Calculated properties

crystal & symmetry & case & functional & calculated bandgap [eV] & measured \\
\hline
Au4Li & R-3m & -1.5% biaxial strain in the (0001) plane & PW91 & 0.00 & - \\
Mo₂S₅Se₃Ta₂ & Pm & - & PBE+D3(BJ) & 0.00 & - \\
In2AlP2Sb & I-4m2 & +1.5% biaxial strain in the (001) plane & r2SCAN & 0.79 & - \\
BaMnPd₂ & P4/mmm & - & PBEsol & 0.00 & - \\
MgSe & P63mc & - & PBE & 2.54 & MgSe (zincblende, F-43m): band gap = 4.0 eV \\
DyInLi₂ & Fm3̄m & - & PBE & 0.00 & - \\
N₆NbTa₅ & R3 & at p = 6 GPa & r2SCAN+rVV10 & 0.00 & - \\
IrRhAl & Pmmm & - & PBEsol & 0.00 & - \\
GaInN₂ & P3m1 & [0001], [11̄00] shear strain component = +1.2% & PW91 & 0.38 & In0.5Ga0.5N (alloy, wurtzite, P63mc): band gap = 1.75 eV (film, 295 K, optical absorption) \\
InGa2Al2P5 & Cm & - & HSE06@PBE & 2.21 & - \\
W6NiZn & Pm-3 & - & PBEsol & 0.00 & - \\
AlGaN₂ & Cm & +1% uniaxial deformation along [010] & HSE06@PBE & 4.27 & - \\